1. GeSc₂SeTe₃ (space group Imm2): GGA-PBE average volume per atom 28 A^3/atom
2. CrFe₃O₆ (space group R3), -1% biaxial strain in the (0001) plane: rigid-ion Morse (force field) average volume per atom 9 A^3/atom
3. C40 tungsten disilicide: GGA-PBE average volume per atom 14 A^3/atom [measured: WSi2 (I4/mmm): volume 13.48 Å³/atom (diffraction)]
4. Heusler Co2MnGa (space group Fm-3m): RPBE average volume per atom 12 A^3/atom
5. Hf₄W₃ (space group Imm2): GGA-PBE average volume per atom 19 A^3/atom
6. Sn2Si2CGe3 (space group Amm2), +1% uniaxial strain along [010]: SevenNet-l3i5 (machine-learned potential) (remark: doubtful: it relaxed to a cell whose proportions differ from the given one's by over 8%) average volume per atom 22 A^3/atom
7. HfMo₂ReS₈ (space group P3m1): PBE+D3(BJ) average volume per atom 18 A^3/atom
8. Al₃PAs₂ (space group P3m1), +1.5% biaxial strain in the (11-20) plane: GGA-PBE average volume per atom 23 A^3/atom
9. Pb₄SSe₂Te (space group Pmm2): GGA-PBEsol average volume per atom 29 A^3/atom
10. B1 scandium monosulfide: LAK average volume per atom 18 A^3/atom [measured: volume 17.23 Å³/atom (diffraction)]
11. Cd₂TiSnO₆ (space group R3): MACE-MPA-0 (machine-learned potential) average volume per atom 13 A^3/atom
12. TiV2RuO6 (space group R3): GGA-PBEsol average volume per atom 10 A^3/atom
13. SnSi3C2Ge2 (space group Pm), at 15 GPa: rev-vdW-DF2 average volume per atom 14 A^3/atom
14. WMoO₆ (space group P4/mmm), at 5 GPa: vdW-DF2 average volume per atom 14 A^3/atom
15. CsAgO (space group I4/mmm), at 2 GPa: PBE+D3(BJ) average volume per atom 25 A^3/atom [measured: CsAgO (I4/mmm) at ambient pressure: volume 26.96 Å³/atom (diffraction)]
16. B33 ZrNi (space group Cmcm), at 15 GPa: GGA-PBEsol average volume per atom 15 A^3/atom [measured: ZrNi (Cmcm) at ambient pressure: volume 16.65 Å³/atom (diffraction)]
17. Mg₃ZnO₄ (space group P4/mmm): PET-OMat-S+D3(BJ) (machine-learned potential) average volume per atom 10 A^3/atom
18. La₂GaAlO₆ (space group P4/mbm): MACE-MPA-0 (machine-learned potential) average volume per atom 12 A^3/atom
19. copper indium diselenide (CuInSe₂) (space group P3m1): PET-MAD-S 1.6 (machine-learned potential) average volume per atom 25 A^3/atom [measured: CuInSe2 (I-42d): volume 24.29 Å³/atom (diffraction)]
20. Ba2HgIn2O6 (space group R-3m): MACE-MPA-0 (machine-learned potential) average volume per atom 20 A^3/atom
21. AuTlTe₂ (space group I4̄m2), -2.25% biaxial strain in the (001) plane: GGA-PBEsol average volume per atom 28 A^3/atom
22. CuPdNiGa (space group F4̄3m): GGA-PBE average volume per atom 13 A^3/atom
23. hexagonal WC (space group P-6m2), at 4 GPa: GGA-PBE average volume per atom 10 A^3/atom [measured: WC (P-6m2) at ambient pressure: volume 10.38 Å³/atom (diffraction)]
24. pyrite-type HAlO₂: SCAN average volume per atom 7 A^3/atom [measured: HAlO2 (Pnma): volume 7.37 Å³/atom (diffraction)]
25. GaAlNSb (space group Pmm2): GGA-PBE average volume per atom 19 A^3/atom
26. niobium arsenide (NbAs) (space group I4₁md): r²SCAN average volume per atom 18 A^3/atom [measured: volume 17.39 Å³/atom (diffraction)]
27. In₄GaSb₅ (space group Imm2): PET-OMAD-S (machine-learned potential) average volume per atom 33 A^3/atom
28. Li3PS2Se2 (space group Fmm2), -4.5% uniaxial strain along [001]: GGA-PBE average volume per atom 21 A^3/atom
29. Mn₉Ag₂CuO₁₆ (space group C222): PBE+U average volume per atom 12 A^3/atom
30. sinoite (disilicon dinitride oxide), -1% uniaxial strain along [100]: PET-OMat-S (machine-learned potential) average volume per atom 12 A^3/atom [measured: unstrained Si2N2O (Cmc21): volume 11.82 Å³/atom (diffraction)]
31. fluorite-type PtSn₂ (space group Fm3̄m): GGA-PBE average volume per atom 23 A^3/atom [measured: volume 22.19 Å³/atom (diffraction)]
32. MoCoNiSi6 (space group I4mm), -1.5% biaxial strain in the (001) plane: PET-OMAD-S (machine-learned potential) average volume per atom 13 A^3/atom